First-principles data

According to GGA-PBEsol, NaCl-type mercury telluride has a theoretical band-gap energy of 0.0 eV. In experiments on HgTe (F-43m), the band gap is 0 eV (a semimetal, at an unstated temperature).
According to LDA, tantalum niobium carbide (TaNb2C3) (P-3m1, no. 164) (+3.6% axial strain along [0001] at fixed cross-section) has a theoretical band-gap energy of 0.0 eV.
According to PBE+D3, ordered Ga0.5Al0.5P0.875As0.125 (P3m1, no. 156) (uniaxial strain ∥ [0001]: +1%) has a theoretical band-gap energy of 1.1 eV.
According to HSE06, rutile TiO2 (P42/mnm) (-0.5% biaxial strain in the (001) plane) has a theoretical band-gap energy of 3.3 eV. When unstrained TiO2 (rutile, P42/mnm) is measured, the band gap is 3.0 eV.
At the optB88-vdW level, Pt3Zn5 intermetallic (Pmm2, no. 25) (biaxial ε∥ = +1.5%, (001) plane) shows a theoretical band-gap energy of 0.0 eV.
According to MS2, TaAg3 intermetallic (Pm-3m, no. 221) has a theoretical band-gap energy of 0.0 eV.
According to LDA, a two-dimensional (2D) nanosheet of Sb2SeTe2 (isotropic in-plane strain of +3%) has a theoretical band-gap energy of 0.5 eV.
At the r²SCAN level, ordered Sc0.4In0.4Ga0.2N (R3m, no. 160) (uniaxial strain ∥ [0001]: +2%) shows a theoretical band-gap energy of 1.3 eV.
According to GGA-PBEsol, ordered Sn0.25Ge0.125Si0.625 (R3m, no. 160) (biaxial ε∥ = -1%, (100) plane) has a theoretical band-gap energy of 0.0 eV.
According to GW (G0W0@PBEsol), ordered In0.5Ga0.5P0.5As0.5 (P3m1, no. 156) has a theoretical band-gap energy of 1.0 eV.
At the r²SCAN level, SrPb3 (Pm-3m) (+1% biaxial strain in the (111) plane) shows a theoretical band-gap energy of 0.0 eV. As measured, unstrained SrPb3 (Pm-3m) has a band gap of 0 eV (a metal, no gap).
According to r²SCAN, Au4AgIn2Sn intermetallic (Pmm2, no. 25) (uniaxial strain ∥ [100]: -0.75%) has a theoretical band-gap energy of 0.0 eV.
According to HSE06@PBE, ordered W0.5Mo0.5Se2 (P-6m2, no. 187) (biaxial ε∥ = +2%, (0001) plane) has a theoretical band-gap energy of 1.1 eV. Experiment gives W0.5Mo0.5Se2 (monolayer, P63/mmc) an optical gap of 1.57 eV (monolayer, 300 K, photoluminescence).
At the r²SCAN level, titanium diselenide (P-3m1, no. 164) (in the SnSe2 lattice) (remark: doubtful: so small a gap may close between the k-points) shows a theoretical band-gap energy of 0.0 eV. Experiment gives unstrained TiSe2 (1T, normal state (1x1x1), P-3m1) a band gap of 0.08 eV (300 K, ARPES).
At the HSE06@PBE level, WMo3Se8 (Pmm2) (+1.5% uniaxial strain along [100]) shows a theoretical band-gap energy of 1.3 eV.
According to rVV10, bismuth telluroiodide (P6_3mc, no. 186) has a theoretical band-gap energy of 1.0 eV. As measured, BiTeI (trigonal polar layered, P3m1) has a band gap of 0.36 eV (optical spectroscopy).
According to GGA-PBE, tungsten vanadium nitride (W4VN5) (I4/m, no. 87) (under 4.5 GPa pressure) has a theoretical band-gap energy of 0.0 eV.
At the SCAN level, MgCdZn2O4 (P3m1) shows a theoretical band-gap energy of 0.3 eV.
According to HSE06@PBE, ordered In0.25Ga0.75S (P3m1, no. 156) has a theoretical band-gap energy of 2.1 eV.
At the r²SCAN level, ZrSiC2 (Cm, no. 8) (under 6 GPa pressure) shows a theoretical band-gap energy of 0.4 eV.
According to GGA-PBEsol, NbTi2ZrHfN5 (Imm2, no. 44) (+2% axial strain along [010] at fixed cross-section) has a theoretical band-gap energy of 0.0 eV.
According to GGA-PBEsol, lead tin ruthenium oxide (Pb3SnRu2O9) (P4/mmm, no. 123) (biaxial ε∥ = +0.5%, (110) plane) has a theoretical band-gap energy of 0.0 eV.
At the PW91 level, hafnium oxysulfide (P2_13, no. 198) shows a theoretical band-gap energy of 2.9 eV.
At the HSE03 level, ordered SrZr0.5Ti0.5O3 (I4/m, no. 87) (uniaxial strain ∥ [001]: -1%) shows a theoretical band-gap energy of 3.9 eV.
According to GW (G0W0@PBE), magnesium germanium nitride (R3m, no. 160) has a theoretical band-gap energy of 1.3 eV. Experiment gives MgGeN2 (Pna21) a band gap of 4.28 eV (film, optical transmittance).
According to PBE0, hexagonal indium nitride has a theoretical band-gap energy of 1.2 eV. In experiments on InN (P63mc), the band gap is 0.7 eV (wurtzite, 298 K, approximate).
At the WC level, lithium niobate (C2/m, no. 12) (biaxial ε∥ = -1%, (001) plane) shows a theoretical band-gap energy of 3.6 eV. As measured, unstrained LiNbO3 (R3c) has a band gap of 4.0 eV (approximate value).
According to HSE03, KGe3P3 (Pmc2_1, no. 26) (biaxial ε∥ = +2.4%, (001) plane) has a theoretical band-gap energy of 1.4 eV.
According to HSE06@PBE, CdZnSe2 (R3m) (+2% biaxial strain in the (0001) plane) has a theoretical band-gap energy of 1.6 eV. In experiments on unstrained CdZnSe2 (alloy, F-43m), the band gap is 2.1 eV (experimental value quoted from Adachi's 2009 compilation).
According to GGA-PBE, ZrHf2NbN4 (Cmmm) (-2.4% uniaxial strain along [010]) has a theoretical band-gap energy of 0.0 eV.
At the optB88-vdW level, ordered Mg0.25Cd0.5Zn0.25Se (Cm, no. 8) shows a theoretical band-gap energy of 1.0 eV.
At the LDA (VWN) level, ordered Mg0.5Zn0.5O (Pmn2_1, no. 31) shows a theoretical band-gap energy of 1.7 eV. Measurements on Mg0.5Zn0.5O (alloy) find a band gap of 4.5 eV (film, metastable solid solution).